Simulation summary

Formula; Space group; System; Theory; Remark; Result; expt.
Cu2BeSiTe4; I-4; -; r²SCANh; -; enthalpy of formation -0.26 eV/atom; -
PbSnW2O8; C2; -; r²SCAN+rVV10; -; "calculated density 7.75 g/cm3; cohesion energy 5.89 eV/atom"; -
KPrS2; R-3m; -; r²SCAN+rVV10 with independent particles and HSE06's gap; -; "Abbe value 13.7; spread of the absorption onset energy E_onset between polarisations 0.03 eV; high-frequency dielectric constant ε∞ in the independent-particle approximation 4.70; theoretical maximum solar cell efficiency for a film 500 nm thick 0.7 %; linear absorption coefficient at a wavelength of 589 nm 0.00 per μm"; -
Na3PaO4; P2/c; gap: G0W0; the Bethe-Salpeter equation (on r²SCAN's bands); -; "S1 exciton binding energy (BSE) 2.072 eV; energy of the first bright exciton relative to the lowest singlet exciton 787 meV; energy of the first non-dark singlet exciton relative to the lowest singlet 412 meV; total oscillator strength of the lowest bright exciton 0.12 per nm³; oscillator strength of the first bright exciton along its strongest polarization direction 0.3 per nm³; singlet–triplet energy gap ΔEST 249.2 meV"; -
delafossite LuAgO2; R-3m; -; r2SCAN; -; bulk modulus B 123 GPa; -
TiNb2B; Cmcm; spin-orbit: if heavy; isotropic Eliashberg theory in r²SCAN; -; isotropic Eliashberg Tc 10.8 K; -
δ-dinickel silicide; -; -; Meep, on r²SCAN; -; "wire-grid PER at 365 nm 21.7 dB; wire grid polarizer transmission (365 nm) 65 %"; -
β-boron trioxide; -; -; r²SCAN, Reuss's bound at 300 K; -; r2SCAN Reuss-averaged bulk modulus at 300 K 168.8 GPa; bulk modulus 169.9 GPa (XRD equation of state)
La2AlO4; I4/mmm; -; r2SCAN; -; volume 12.8 Å3/atom; -
PtSiS; R3; start: r²SCAN, carriers: electrons; G₀W₀@r²SCAN, with spin-orbit coupling where it matters, averaged at 300 K, over all directions; -; ⟨me*⟩ (G₀W₀) 0.67 m_0; -
MgHf3N4; Pm-3m; wavelength: 633, thickness: 10; r²SCAN, from the optical spectrum; -; intraband plasma energy ħω_p 6.70 eV; -
ZnBe2Se3; I-4m2; temperature: 300, grain: 20; Boltzmann equation in r²SCAN+rVV10; -; "isotropic average of the lattice thermal conductivity tensor at 300 K (Boltzmann transport, r2SCAN meta-GGA) 23.08 W/mK; κ_lat along the lowest-conductivity axis (T = 300 K, BTE, r²SCAN) 14.97 W/mK; max-to-min anisotropy ratio of the phonon thermal conductivity at 300 K from r²SCAN BTE calculations 1.81; mean phonon Γ/ω at 300 K (r2SCAN BTE) 0.54 %; fraction of the phonon thermal conductivity carried by interband tunneling at 300 K (r2SCAN BTE) 0.27 %; average lattice thermal conductivity at 300 K for a grain size of 20 nm (r2SCAN+rVV10) 5 W/mK"; -
NaPbLaTe3; Imm2; -; r²SCAN+rVV10; -; enthalpy of formation -1.25 eV/atom; -
InSnGeAs; R3m; -; HSE06; without spin-orbit coupling; theoretical energy gap 0.16 eV; -
ScHf2ZrOs4; I4/mmm; (211) surface; r2SCAN; -; surface energy 2.98 J m-2; -
LuCuZnTe3; R3m; -; r²SCAN+rVV10; -; "calculated density 6.96 g/cm3; energy relative to competing phases 31 meV atom⁻¹; cohesion energy 3.80 eV/atom"; -